{"compound": "MgZn2S3", "space_group": "I-4m2", "system": "(100) surface, 7.7 Å film", "method": "HSE06@PBE", "calculated smallest direct gap [eV]": 3.860}
{"compound": "Cs2NbSeCl5", "space_group": "I4mm", "method": "HSE12", "calculated smallest direct gap [eV]": 3.180, "hole mass (harmonic mean over directions) [m_e]": 1.636}
{"compound": "RbScO₂ (110) surface", "space_group": "I4̄2d", "system": "t_film = 4.2 Å", "method": "hybrid DFT (HSE06)", "calculated smallest direct gap [eV]": 3.697}
{"compound": "CsAlH₂ (100) surface", "space_group": "Cmcm", "system": "t_film = 11.9 Å", "method": "vdW-DF3-opt2", "remark": "doubtful: the gap is so narrow that the bands may be crossed or inverted", "calculated smallest direct gap [eV]": 0.031}
{"compound": "K2SnBr4", "space_group": "C2/m", "system": "(001) surface, 15.7 Å film", "method": "HISS", "calculated smallest direct gap [eV]": 3.631}
{"compound": "CsAlTe₂ (100) surface", "space_group": "I4/mcm", "system": "t_film = 9.0 Å", "method": "hybrid DFT (HSE06)", "calculated smallest direct gap [eV]": 3.275}
{"compound": "PdTl2Cl6", "space_group": "Fm-3m", "method": "HSE03", "calculated smallest direct gap [eV]": 2.076, "hole mass (harmonic mean over directions) [m_e]": 1.543}
{"compound": "Ca₂RuH₆ (111) surface", "space_group": "Fm3̄m", "system": "t_film = 16.4 Å", "method": "HSE12s", "calculated smallest direct gap [eV]": 4.111}
{"compound": "SnHgSe₂", "space_group": "R3m", "system": "two-dimensional (2D) nanosheet, 1-layer", "method": "hybrid DFT (HSE06)", "calculated smallest direct gap [eV]": 0.885}
{"compound": "CaTlI₃", "space_group": "P2₁/m", "system": "two-dimensional (2D) nanosheet, 4 layers thick", "method": "HISS+SOC", "calculated smallest direct gap [eV]": 3.873}
{"compound": "Cs₂ZrCl₆", "space_group": "Fm3̄m", "method": "hybrid DFT (HSE06)", "calculated smallest direct gap [eV]": 5.124, "observed": "Cs2ZrCl6 (Fm-3m): optical gap 4.77 eV (nanostructure, UV-visible absorption onset)"}
{"compound": "PdGeSe₄", "space_group": "P2/m", "system": "two-dimensional (2D) nanosheet, 2 layers thick", "method": "vdW-DF-cx", "remark": "doubtful: the gap is so narrow that the bands may be crossed or inverted", "calculated smallest direct gap [eV]": 0.435}